Benchmark for K5Te3 (I4/m)

Lattice constant a
- calculated, DFT (PBE): 13.84 Å
- experiment: 13.742 Å (diffraction)
- experiment: 13.861 Å (diffraction)

Volume
- calculated, r2SCAN+rVV10: 36.98 Å³/atom
- calculated, DFT (PBE): 39.01 Å³/atom
- calculated, r2SCAN meta-GGA: 38.09 Å³/atom
- experiment: 37.56 Å³/atom (diffraction)
- experiment: 38.71 Å³/atom (diffraction)

Lattice constant c
- calculated, DFT (PBE): 6.538 Å
- experiment: 6.364 Å (X-ray diffraction)